Computed values

C18H10Cl2O2Se2 (#2) (1 GPa) was studied in LDA, where its computed energy band gap equals 1.05 eV.
W4BC (P2/c) (+1.5% biaxial strain in the (100) plane) was studied in PBEsol, where its computed energy band gap equals 0.00 eV.
Sr2MnReO6 (#225) (16 GPa) was studied in PBEsol (remark: doubtful), where its computed energy band gap equals 0.00 eV.
Al5Sb4As (R-3m) was studied in rVV10, where its computed energy band gap equals 0.00 eV.
ordered Ti0.5Zr0.5O2 (#12) (same cell size and shape as TiWO4) was studied in PBEsol, where its computed energy band gap equals 3.20 eV. When unstrained Ti0.5Zr0.5O2 (alloy, Pbcn) is measured, the band gap is 3.65 eV (diffuse reflectance at room temperature).
Within HSE06, Fe5CoPd2Ni2 (#123) ((001) biaxial strain, ε_∥ = +2%, ε_⊥ = 0) (remark: doubtful: it relaxed to a cell whose proportions differ from the given one's by over 8%) is found to have a computed energy band gap of 0.00 eV.
Within r2SCAN, Mn5FePt2Ni8 (#2) ((001) biaxial strain, ε_∥ = -3%, ε_⊥ = 0) is found to have a computed energy band gap of 0.00 eV.
Within PBEsol, Co3GaAl2 (I4/mmm) (I4/mmm order with 56% unlike pairs) is found to have a computed energy band gap of 0.00 eV.